Calculated properties

crystal & space group & case & theory & remark & magnetic moment [μB per atom] & lab value \\
\hline
(010)-oriented Cu3GeO4 surface & Pmn21, No. 31 & 10.9 Å thin film & DFT-PBEsol & - & 0.12 & - \\
(001)-oriented AlMnSi surface & P4/nmm, No. 129 & 17.1 Å thin film & v2-sregTM & - & 0.63 & - \\
PtMnF6 & R-3, No. 148 & - & DFT (r2SCAN) & not the ground state & 0.62 & - \\
Co3Ti & R-3m, No. 166 & - & DFT (r2SCAN) & doubtful & 0.75 & - \\
Ti4Sr4O11 & Pmm2, No. 25 & - & DFT (r2SCAN) & - & 0.10 & - \\
(110)-oriented GaCoFeCr surface & F-43m, No. 216 & 6.0 Å thin film & vdW-DF & doubtful & 0.33 & - \\
Fe2CoGe & F-43m & - & hybrid DFT (HSE06) & - & 1.67 & saturation moment per atom = 1.25 μB (polycrystal, 5 K, SQUID magnetometry at 5 T) \\
(110)-oriented FeTaZr2 surface & P4mm, No. 99 & 4.4 Å thin film & DFT (r2SCAN) & - & 0.08 & - \\
VK2Cl3F & Immm, No. 71 & - & HSE12s & not the ground state & 0.43 & - \\
SnMnTl2Te4 & I-42m, No. 121 & - & hybrid DFT (HSE06) & not the ground state & 0.62 & - \\
Co2CuRu2 & Cm, No. 8 & - & GAM & - & 0.82 & - \\
Rh2TbGe2 & I4/mmm, No. 139 & - & LDA+U & - & 1.24 & saturation moment per atom = 1.76 μB (in a saturating field, 1.5 K, extraction magnetometry) \\